β-AlNi | GGA-PBEsol | cell volume per atom 12 Å³ per atom [lab value: volume = 11.96 Å³/atom (diffraction)]
LaLuO3 [P3m1] | GW (G0W0 from PBE) (remark: doubtful) | theoretical VBM–CBM gap 4.7 eV [lab value: LaLuO3 (perovskite, Pnma): optical gap = 5.6 eV]
In₅AlN₆ [R3, no. 146], under biaxial strain of -3.6% in the (0001) plane, other dimensions fixed | GGA-PBE | average nearest-neighbour interatomic distance 2.015 angstrom | distance from nitrogen to the closest atom in its first coordination shell 1.886 angstrom | d_max from N to its first coordination shell 2.132 angstrom
ordered GeS₀.₅Se₀.₅, sheet | HSE | VBM depth below vacuum 4.4 eV
wurtzite CdS [P63mc] | PBE0@PBE | theoretical VBM–CBM gap 2.8 eV [lab value: band gap = 2.4 eV (295 K)]
ThOs2Si2 [I4/mmm], -1.5% uniaxial strain along [001] | SevenNet-0 (machine-learned potential) | cell volume per atom 17 Å³ per atom
Si3H [P-3m1] | PBEsol0 | theoretical smallest direct gap 2.837 eV
LaGaO3 [Imma] | GGA-PBE | cell volume per atom 12 Å³ per atom [lab value: LaGaO3 (Pnma): volume = 11.74 Å³/atom (diffraction)]
WPI, sheet | LDA (remark: doubtful) | WF 3.3 eV
CoNiAl2 [P4/mmm], at 4.5 GPa | EAM (force field) | lowest q = 0 optical phonon frequency ν_opt (minus sign if imaginary) 181.0 1/cm
Zn2Hg2SeTe3 [Pm] | SevenNet-0 (machine-learned potential) | formation energy per atom -0.4 eV/atom
KIn₂CrF₁₀ [Pmma, no. 51] | r²SCAN | theoretical E_g sampled on the k-grid (possibly larger than the full-zone gap, set to 0 when less than 0.1 eV) 2.65 eV
WHfS₄ [R3m, no. 160], same cell size and shape as WMoS₄ | PBE+D3(BJ) | density of electronic states g(E) within roughly 0.2 eV on either side of the Fermi level 0.165 states/eV per atom
Ge3Sn3N8 [R-3m] | SevenNet-l3i5 (machine-learned potential) | cell volume per atom 12 Å³ per atom
ordered AlP₀.₅Sb₀.₅ [P3m1, no. 156] | LDA | theoretical smallest direct gap 0.332 eV
ordered Sn₀.₁₂₅Si₀.₈₇₅C [P3m1, no. 156] | GGA-PBEsol | cell volume per atom 11 Å³ per atom
chalcopyrite copper aluminum disulfide | GGA-PBEsol | hole eff. mass (directional harmonic avg.) 0.631 m_0 [lab value: hole mass = 1.1 m_e (single crystal, heavy holes, topmost valence band V1, from exciton translation mass 1.0-1.3, exciton reflectivity analysis)]
NbPC [R3̄m, no. 166] | LDA | density of electronic states g(E) within roughly 0.2 eV on either side of the Fermi level 0.523 states/eV per atom
SnGeSiSe6 [P2] | SevenNet-0 (machine-learned potential) | formation energy per atom -0.1 eV/atom
AgCd₂GaS₄ [Pmn2₁, no. 31] | SCAN | theoretical VBM–CBM gap 1.5 eV [lab value: band gap = 2.28 eV (single crystal, 297 K, optical absorption edge)]
V₂S₅ (vanadium pentasulfide) [Cmmm, no. 65] | GGA-PBE | d_max from S to its first coordination shell 2.422 angstrom
SbNbSe4 [Cmmm] | SevenNet-0 (machine-learned potential) | modulus of rigidity (Hill average) 12.82 GPa | Hill-averaged Young's modulus 35.76 GPa
Ca₂Mg₄SbBi₃ [P3m1, no. 156], same cell size and shape as Ca₂Mg₄AsBi₃ | r²SCAN | hole eff. mass (directional harmonic avg.) 0.207 m_0
YAlInN₃ [P3m1, no. 156] | r²SCAN+rVV10 | hole eff. mass (directional harmonic avg.) 0.693 m_0 | modulus of rigidity (Hill average) 98.32 GPa | Hill-averaged Young's modulus 253.3 GPa | elastic modulus C11 343.0 GPa | elastic modulus C12 150.8 GPa